compound, symmetry, case, method, remark, result, experiment
CaZrSi2, Amm2, -, GGA-PBEsol, -, a 3.723 angstrom; unit cell dimension b 4.051 angstrom; c 10.33 angstrom; ρ 3.997 g/cm³; average distance from each atom to its closest neighbor 2.622 angstrom; smallest first-neighbour distance of zirconium 2.805 angstrom, -
PbHf3Se8, Cmmm, -, GGA-PBEsol, -, density of electronic states g(E) within roughly 0.4 eV on either side of the Fermi level 0.428 states/eV per atom, -
GaBAsSb, P3m1, -, GGA-PBEsol, -, density of electronic states g(E) within roughly 0.2 eV on either side of the Fermi level 0.377 states/eV per atom; average Fermi velocity 8.869 10⁵ m/s, -
Pb2SSe, R-3m, -, GGA-PBE, -, volume 29 Å³/atom, -
Ca2Nb2O7 (calcium pyroniobate), Fd-3m, -0.5% biaxial strain in the (110) plane, GGA-PBEsol, -, volume 13 Å³/atom, unstrained Ca2Nb2O7 (Fd-3m): volume = 12.56 Å³/atom (diffraction)
Ni3Zn, Pm-3m, -, r2SCAN+rVV10, -, volume 11 Å³/atom, -
Na4MoWO8, F-43m, +2.4% uniaxial strain along [110], GGA-PBEsol, -, volume 14 Å³/atom, -
YTaO4 (yttrium tantalate), P-4m2, at 2 GPa, GGA-PBE, -, calculated minimum direct band gap 2.963 eV, YTaO4 (C2/c) at ambient pressure: band gap = 5.0 eV (transmittance)
InGaAl2O6, R3, -, MACE-MPA-0 (machine-learned potential), -, bulk modulus K 192 GPa, -
TiNbO4, I-4m2, -, GGA-PBE, -, density of electronic states g(E) within roughly 0.2 eV on either side of the Fermi level 0.567 states/eV per atom; near-EF spin polarization 58.57 %; maximum local spin moment 0.412 μB, -
WMoO6, P4cc, -1.5% uniaxial strain along [001], GGA-PBEsol, -, "strain energy 1.852 meV/atom; uniaxial stress (+ tensile, − compressive) -2.778 GPa", -
ScSi2NbO8, I-4m2, +2.4% biaxial strain in the (001) plane, GGA-PBE, -, hole effective mass (harmonic mean over directions) 2.264 m_0; strain energy 11.92 meV/atom; mean in-plane normal stress in the tension-positive convention 7.258 GPa, -
LuTaO4 (lutetium tantalate), P-4m2, -, GGA-PBEsol, -, volume 11 Å³/atom, LuTaO4 (P2/c): volume = 11.92 Å³/atom (diffraction)
Hf2ZrTiO8, P2, -0.8% uniaxial strain along [001], HSE, -, calculated bandgap 4.5 eV, -
WMo2Si6, C222, +1.6% uniaxial strain along [010], DFT-LDA, -, calculated bandgap 0.0 eV, -
ScInAlN3, P3m1, -4.5% uniaxial strain along [1-100], GW (G0W0 from PBE), -, calculated bandgap 2.6 eV, -
CdHgSSe, R3m, +1.6% uniaxial strain along [0001], Stillinger-Weber (force field), without LO-TO splitting, maximum zone-center phonon frequency (no LO-TO splitting) 341 cm⁻¹, -
HgPbSTe, R3m, -, DFT-LDA, -, C13 54.90 GPa; C33 84.87 GPa; C44 23.55 GPa; Poisson's ratio from the Hill-averaged bulk and shear moduli 0.367; longitudinal wave velocity of the polycrystalline aggregate 3.169 km s⁻¹; S-wave velocity of the polycrystalline material 1.454 km s⁻¹, -
VReS2Te2, P-6m2, -, DFT-LDA, -, density of electronic states g(E) within roughly 0.2 eV on either side of the Fermi level 0.514 states/eV per atom, -
MnFeNi6, P4/mmm, -, MEAM (force field), -, bulk modulus K 181 GPa, -
TaNb2N3, Cmcm, Cmcm order with 44% unlike pairs, MACE-MPA-0 (machine-learned potential), -, relative energy E_rel (reference: Amm2 ordering) -4.755 meV/atom, -
LaScAl2O6, I-42m, at 1.5 GPa, GGA-PBE, -, calculated bandgap 3.1 eV, -
L12 NiPt3, Pm-3m, -, DFT-LDA, doubtful, total magnetic moment per atom 0.3 μ_B/atom, -
HfZr3O8, Amm2, -1.5% biaxial strain in the (001) plane, GGA-PBE, -, effective mass of electrons 0.90 m_0, -